Simulation summary

Compound, Space group, System, Theory, Remark, Result, lab value
tetragonal GaSiTh, "I-4m2, #119", "neutral Th vacancy (next to 4 Ga and 8 Si), 30-atom cell", PBEsol, -, density of states within about 0.4 eV of the Fermi level 0.596 states/eV per atom, -
beta-ClNZr, -, -, PBE+D3(BJ), -, calculated band gap 1.76 eV, band gap = 3.0 eV
TiMoSi4, P2/c, "(001) surface, 11.8 Å film", r2SCAN, -, work function 4.84 eV, -
trigonal AlGaN2, "P3m1, #156", "Pb replacing Ga (site 1 of 2), 1 in 8", PBEsol, -, lattice constant a 3.179 Å; lattice constant c 10.35 Å; mean distance from the doped site to its 4 nearest neighbours 2.210 Å; change in volume per atom 3.747 %, -
ilmenite-type LiNbO3, "R-3, #148", "Na replacing Li, 1 in 8", PBEsol, doubtful: it includes the strain energy of another functional's geometry, substitution energy 0.48 eV, -
trigonal Cd2SSe, "P3m1, #156", "P replacing Se, 1 in 9", HSE06, -, calculated widest gap near the Fermi level 1.133 eV; largest spin moment on one atom 0.204 μB, -
hexagonal Li7Mg, "P-6m2, #187", "neutral Li vacancy (site 3 of 3), 48-atom cell", PBE, -, density of states within about 0.4 eV of the Fermi level 0.458 states/eV per atom, -
rhombohedral CrSiTe3, "R-3, #148", "two-dimensional structure, 1 layer", PBE+D3(BJ), -, mean distance to the nearest neighbour 2.522 Å; height between the outermost atoms 3.455 Å; lattice constant a 6.721 Å, -
rock-salt ZrN, Fm-3m, -, r2SCAN, -, bulk modulus 264 GPa, bulk modulus = 248 GPa
Co3O4, Fd-3m, "Al substituting for Co (4-fold site), 1 in 12", PBE, -, substitution energy -3.72 eV, -
trigonal As2O6Sr, "P-31m, #162", -, PBEsol, -, lattice constant a 4.902 Å; lattice constant c 5.436 Å, "a = 4.85, c = 5.41 Å (PbSb2O6 type)"
rhombohedral InTe, "R3m, #160", "two-dimensional structure, 3 layers", r2SCAN+D3(BJ), doubtful, electron affinity 3.97 eV, -
Al2O3, R-3, "(11-20) surface, 7.2 Å film", CHGNet 0.3.0 (machine-learned potential), -, surface energy 1.34 J/m², Al2O3 (phase not stated): mean surface energy = 0.905 J/m² (face)
(111) cubic VZn3 surface, "Pm-3m, #221", 8.7 Å film, PBEsol, -, work function 4.42 eV, -
Zn3S2Se, Imm2, "(100) surface, 3.9 Å film", PBE0@PBE, -, electron affinity 2.57 eV, -
trigonal Cd8Se7Te, "P3m1, #156", -, PBEsol, -, bulk modulus 51 GPa, -